DFT results

| Compound | Space group | System | Theory | Result | observed |
|---|---|---|---|---|---|
| h-magnesia | - | -1.5% equibiaxial strain in (11-20) | DFT-r2SCAN | a 3.455 Å; c-axis lattice parameter 4.112 Å; density 3.100 g/cm3; avg. NN distance r_NN 2.009 Å; shortest O nearest-neighbour distance 2.009 Å; longest O–X distance (X = first-shell neighbor) 2.056 Å | unstrained MgO (periclase, Fm-3m): density 3.58 g/cm³ (298 K) |
| wurtzite indium(III) phosphide | - | - | PBEsol+D3(BJ) | calculated E_g 0.56 eV | InP (P63mc): band gap 1.42 eV (nanostructure, 300 K, photoluminescence) |
| BaAlGaB2O7 | No. 146 | -1.2% [11-20] uniaxial strain | DD-RSH-CAM | calculated E_g 8.88 eV | - |
| ordered Mg0.25Hg0.5Zn0.25Te | No. 160 | - | DFT-r2SCAN | electron band mass 0.05 mₑ | - |